Pt$_{2}$Co$_{3}$Cu$_{3}$ (No. 21) by HSE06 hybrid DFT (remark: doubtful: the cell isn't fully relaxed) → computed energy gap 0.00 eV
CrRh2 (P63/mmc), (10-10) surface, 9.2 Å film by r2SCAN meta-GGA (remark: doubtful) → computed energy gap 0.00 eV
Mg$_{3}$WO$_{6}$ (No. 14) by N12-SX → computed energy gap 4.99 eV
Rb$_{2}$Pd$_{3}$S$_{4}$ (No. 70) by HSE03 → computed energy gap 2.08 eV
Sb$_{2}$AsS$_{2}$ (No. 12) by r2SCAN+D3(BJ) → computed energy gap 0.37 eV
NbRuGe(11$\bar{2}$0) surface (No. 187), 6.4 Å film by HSE12 → computed energy gap 0.00 eV
YFePdSi$_{2}$(100) surface (No. 119), 5.9 Å film by HSE06 hybrid DFT → computed energy gap 0.00 eV
MnCo$_{5}$(101) surface (No. 123), 11.9 Å film by HSE06 hybrid DFT → computed energy gap 0.00 eV
BaCuCrTe3 (P21/m), (010) surface, 8.4 Å film by r2SCAN meta-GGA → computed energy gap 0.00 eV
MgScCu$_{2}$Ga$_{2}$(11$\bar{2}$0) surface (No. 164), 4.2 Å film by HSE06 hybrid DFT → computed energy gap 0.00 eV
SrNi$_{2}$Ge(11$\bar{2}$0) surface (No. 166), 8.2 Å film by HSE06 hybrid DFT → computed energy gap 0.00 eV
MgSc$_{2}$Pt$_{2}$(100) surface (No. 127), 11.2 Å film by r2SCAN meta-GGA → computed energy gap 0.00 eV
Sc$_{3}$Pd$_{2}$In$_{3}$(10$\bar{1}$0) surface (No. 189), 6.4 Å film by HSE06 hybrid DFT → computed energy gap 0.00 eV
Cs$_{2}$FeH$_{4}$ (No. 139) by PBEsol+SOC → computed energy gap 0.00 eV
K$_{2}$HgGeSe$_{4}$(100) surface (No. 121), 4.0 Å film by HSE06 hybrid DFT → computed energy gap 2.75 eV
MgZrPd$_{2}$(110) surface (No. 225), 9.2 Å film by mBEEF → computed energy gap 0.00 eV
NaVF$_{4}$(001) surface (No. 14), 3.7 Å film by HSE06 hybrid DFT → computed energy gap 3.96 eV
Fe$_{2}$Pt$_{2}$Ni$_{3}$(100) surface (No. 12), 12.2 Å film by DFT (PBEsol) → computed energy gap 0.00 eV
Sr$_{4}$Li$_{3}$AgTe$_{4}$F$_{4}$ (No. 121) by RS-DDH → computed energy gap 3.67 eV
YAgTeSe (No. 10) by HSE06 hybrid DFT → computed energy gap 1.29 eV
InAl3P3As (Pm) by evGW0@PBEsol → computed energy gap 2.36 eV
Ti$_{2}$V$_{2}$C$_{3}$N(11$\bar{2}$0) surface (No. 166), 7.4 Å film by r2SCAN meta-GGA → computed energy gap 0.00 eV
Nb$_{4}$W$_{3}$Mo$_{4}$ (No. 12) by HSE06 hybrid DFT → computed energy gap 0.00 eV
Ba$_{3}$Pd$_{3}$Cu, (001)-oriented film, about 15 Å thick (on the ordered crystal's own axes), with Zn for the outermost Pd by HSEsol+SOC → computed energy gap 0.00 eV
Ir$_{6}$Zn$_{5}$Ge(010) surface (No. 65), 12.7 Å film by HSEsol → computed energy gap 0.00 eV
FeAuZn(001) surface (No. 129), 9.5 Å film by HSE06 hybrid DFT → computed energy gap 0.00 eV
Rb (rubidium), (001)-oriented film, about 11 Å thick by HSE06 hybrid DFT → computed energy gap 0.00 eV
Te$_{6}$As$_{7}$P (No. 6) by HSE06+D3(BJ) → computed energy gap 0.00 eV
FeIrCo$_{4}$ (No. 47) by HSE06 hybrid DFT (remark: not the ground state) → computed energy gap 0.00 eV
WTe$_{2}$ (tungsten ditelluride) (No. 187), freestanding sheet, 3 layers by TASK → computed energy gap 1.18 eV [measured: WTe2 (Pmn21): band gap = 0.07 eV (nanostructure, 1 layer, micro-focus laser ARPES at 30-40 K)]
NiCu$_{2}$Al$_{3}$(101) surface (No. 123), 11.2 Å film by HSE06 hybrid DFT → computed energy gap 0.00 eV
LuSeH (P-6m2) by HSE06 hybrid DFT → computed energy gap 2.16 eV